First-principles data

ZnSiO3 [C2/m] | MACE-MPA-0+D3(BJ) (machine-learned potential) | volume: 10.4 Å³ per atom; vs lab value: ZnSiO3 (C2/c): volume 11.05 Å³/atom (diffraction)
LaYO3 [P3m1] | DFT (LDA) (remark: doubtful) | hole mass (harmonic mean over directions): 1.125 m_e
PdNi [#187] | DFT (LDA) | magnetic moment: 0.53 μB per atom
AuBi8Sb [C222] | DFT-PBE | density: 10.21 g/cm³ | mean distance to the nearest neighbour: 3.077 Å | lattice constant a: 6.868 Å | lattice constant b: 13.40 Å | lattice constant c: 7.034 Å | mean distance from the Bi site to its 6 nearest neighbours: 3.295 Å
GaAlO3 [#8], +0.75% biaxial strain in the (001) plane | DFT-PBEsol | volume: 10.1 Å³ per atom
In2Al3NSb4 [#160] | BLYP | computed band gap: 0.00 eV
MnSnO4 [#65] | MACE-MPA-0 (machine-learned potential) | shear modulus (Hill average): 84.68 GPa | Young's modulus (Hill average): 216.8 GPa
MgLa2TiO6 [P21/c] | DFT (LDA) | computed band gap: 3.15 eV
TiS2 [#122] | DFT-PBEsol | electron effective mass: 1.28 electron masses; vs lab value: TiS2 (C6, P-3m1): electron mass 1.5 m_e (single crystal, 9e+20 carriers per cm³, 298 K, n-type, Ti-rich)
LaAgPb5 [P4/mmm] | PET-OMAD-S (machine-learned potential) | volume: 29.0 Å³ per atom
PtS2 [#164], +3% uniaxial strain along [1-100], other dimensions held | GFN1-xTB (tight binding) | lowest optical phonon at the zone centre (negative if imaginary): -313.5 cm⁻¹
HfO2 [Pca21], +1% uniaxial strain along [100] | DFT-PBEsol | computed band gap: 4.29 eV; vs lab value: HfO2 (phase not stated): band gap 6.0 eV (gate dielectric)